Computed values

[r2SCAN meta-GGA] B19 TiAu [Pmma]: a = 4.607 angstrom, b-axis length = 2.961 angstrom, cell parameter along the c axis = 4.941 angstrom, volumetric mass density = 12.06 g cm⁻³, average nearest-neighbor distance ⟨dNN⟩ = 2.831 angstrom, shortest Au–X distance (X in the first shell) = 2.831 angstrom; vs expt.: a = 4.632, c = 4.886 Å (orthorhombic Pmma, 300 K, x-ray diffraction, on the paper's own axes)
[r²SCAN+D3(BJ)] arsenic selenide (As₂Se₃) [C2/m], under uniaxial strain of -1% in the [010] direction: a = 13.67 angstrom, b-axis length = 3.693 angstrom, cell parameter along the c axis = 9.539 angstrom, volumetric mass density = 5.351 g cm⁻³, average nearest-neighbor distance ⟨dNN⟩ = 2.477 angstrom, shortest As–X distance (X in the first shell) = 2.415 angstrom; vs expt.: As2Se3 (C2/m): a = 13.37, b = 3.73, c = 9.31 Å (powder, diffraction, on the paper's own axes); unstrained As2Se3 (monoclinic, P21/c): density = 4.85 g/cm³ (single crystal, 293 K)
[r2SCAN meta-GGA] BiAlO₃ [P4mm]: a = 3.624 angstrom, cell parameter along the c axis = 4.497 angstrom, volumetric mass density = 7.984 g cm⁻³, average nearest-neighbor distance ⟨dNN⟩ = 1.925 angstrom, mean bond length at the Bi site for 4-fold coordination = 2.322 angstrom; vs expt.: BiAlO3 (perovskite, R3c): density = 8.201 g/cm³ (from unit-cell volume)
[r²SCAN+D3(BJ)] epsilon-indium monoselenide, at 6 GPa: a = 3.878 angstrom, cell parameter along the c axis = 15.81 angstrom, volumetric mass density = 6.251 g cm⁻³, average nearest-neighbor distance ⟨dNN⟩ = 2.589 angstrom, shortest In–X distance (X in the first shell) = 2.587 angstrom, maximum first-shell bond length around indium = 2.704 angstrom; vs expt.: InSe (P-6m2) at ambient pressure: a = 4.005, c = 16.64 Å (X-ray diffraction); InSe (phase not stated) at ambient pressure: density = 5560 kg/m³
[r2SCAN meta-GGA] Ta₂Nb₅ [I4/mmm]: a = 3.303 angstrom, cell parameter along the c axis = 23.12 angstrom, volumetric mass density = 10.88 g cm⁻³, average nearest-neighbor distance ⟨dNN⟩ = 2.856 angstrom
[r2SCAN meta-GGA] Sr₂CuO₄ [I4/mmm]: a = 3.851 angstrom, cell parameter along the c axis = 12.25 angstrom, volumetric mass density = 5.535 g cm⁻³, average nearest-neighbor distance ⟨dNN⟩ = 2.080 angstrom, shortest O–X distance (X in the first shell) = 1.911 angstrom, maximum first-shell bond length around oxygen = 1.926 angstrom; vs expt.: a = 3.795, c = 12.507 Å (oxygen content 4-δ)
[r2SCAN meta-GGA] MgMoN2 [P63/mmc], at 12 GPa: a = 2.874 angstrom, cell parameter along the c axis = 10.36 angstrom, volumetric mass density = 6.648 g cm⁻³, average nearest-neighbor distance ⟨dNN⟩ = 2.102 angstrom, shortest Mo–X distance (X in the first shell) = 2.099 angstrom, maximum first-shell bond length around molybdenum = 2.099 angstrom; vs expt.: MgMoN2 (P63/mmc) at ambient pressure: a = 2.911, c = 10.55 Å (298 K, diffraction)
[r2SCAN meta-GGA] PtPdIn [C2/m]: a = 8.757 angstrom, b-axis length = 4.129 angstrom, cell parameter along the c axis = 5.670 angstrom, volumetric mass density = 13.88 g cm⁻³, average nearest-neighbor distance ⟨dNN⟩ = 2.771 angstrom, conventional unit cell angle β = 103.7 degrees